[DFT-HSE06] LaNiIn₂Si [Imm2]: calculated band gap = 0.00 eV
[MACE-MPA-0+D3(BJ) (machine-learned potential)] SiBr₂Cl [C2/m], at p = 2 GPa: V/N = 29.8 Å³/atom
[DFT-PBEsol] NbMo₅ [P4/mmm]: in-plane ρλ product = 6.916 10⁻¹⁶ Ω m², product of resistivity and electron mean free path along the c direction = 7.251 10⁻¹⁶ Ω m², Hill-averaged Poisson ratio = 0.308, longitudinal sound velocity v_l (polycrystalline) = 6.430 km s⁻¹, aggregate shear-wave velocity V_S = 3.387 km s⁻¹, elastic-constant Debye temperature T_D = 450.7 K
[DFT-PBEsol] MnFe₃ [Pm3̄n] (remark: doubtful): elastic-constant Debye temperature T_D = 553.9 K
[DFT-HSE06] YHf₂N₃ [P3̄m1]: B_0 = 244 GPa
[DFT (LDA)] LiZrIrGe [F4̄3m]: calculated band gap = 1.51 eV
[GFN1-xTB (tight binding)] SnSi₃ [Cm], -1.5% equibiaxial strain in (001): E_strain = 4.276 meV/atom, mean in-plane stress σ_∥ (positive = tensile) = -1.873 GPa
[DFT-PBEsol] NiPt [R3̄m]: electronic density of states near the Fermi level (within about 0.2 eV) = 1.477 states/eV per atom, Fermi-surface average of v_F = 3.334 10⁵ m/s, spin polarization around the Fermi energy = -63.34 %, largest atomic spin magnetic moment = 0.766 μB; vs measured: Ni0.5Pt0.5 (alloy, Fm-3m): ordered moment 0.28 μB (for Ni, magnetic diffuse neutron scattering)
[BEEF-vdW] CsMgSbBr₆ [P312]: calculated minimum direct band gap = 3.040 eV
[DFT-PBEsol] Cu2ZnHfS4 [I-42m], -0.8% biaxial strain in the (001) plane (remark: doubtful): relative permittivity ε_r (electronic contribution, averaged over directions) = 8.668, mean long-wavelength refractive index = 2.944
[DFT-r2SCAN] ZnInGaHfN₄ [Pm]: Hf-site bond length averaged over the 4 nearest neighbours = 2.049 Å
[rev-vdW-DF2] TiSi₃C₄ [R3m] (remark: doubtful: it includes the strain energy of another functional's geometry): formation energy per atom = -0.20 eV/atom
[DFT-PBEsol] Cd₆HfO₈ [Fm3̄m]: V/N = 13.6 Å³/atom
[DFT-HSE06] WZrTa₂Ge₂ [I4mm]: calculated band gap = 0.00 eV
[DFT (LDA)] Al₂Te₃ [Imm2]: V/N = 30.2 Å³/atom
[PBEsol+DMFT] Hf₂Ti₂As [P3̄m1]: maximum PM-phase persistent d-shell moment = 0.235 μB, largest instantaneous d-shell moment m_inst = 1.688 μB, effective mass enhancement = 1.185
[PET-MAD-S 1.6 (machine-learned potential)] V₂Ga [I4/mmm]: V/N = 13.7 Å³/atom
[DFT-PBEsol] CsMgI₃ [P6₃/mmc]: single-crystal elastic constant C11 = 24.47 GPa, single-crystal elastic constant C12 = 8.24 GPa, single-crystal elastic constant C13 = 4.00 GPa, single-crystal elastic constant C33 = 30.42 GPa, single-crystal elastic constant C44 = -0.48 GPa
[r2SCAN+SOC] SrPdMg [P6̄m2]: V/N = 27.0 Å³/atom
[DFT-PBEsol] LiZnP [F-43m], at 9 GPa: V/N = 13.7 Å³/atom; vs measured: LiZnP (F-43m) at ambient pressure: volume 16.08 Å³/atom (diffraction)
[DFT-r2SCAN] Ga₄PN₂Sb [R3m] (remark: doubtful: the cells may differ in a second way, such as a distortion that only some of them made, so their differences needn't come from the stated change): calculated band gap = 0.00 eV
[DFT (LDA)] Ti4ZnInC2 [P-6m2]: V/N = 13.7 Å³/atom
[DFT (LDA)] Ga₃AlP₂Sb₂ [Pmm2] (remark: doubtful: it includes the strain energy of another functional's geometry): formation energy per atom = -0.23 eV/atom
[mBEEF] La3Mg2Ga [P-3m1]: electronic density of states near the Fermi level (within about 0.2 eV) = 0.933 states/eV per atom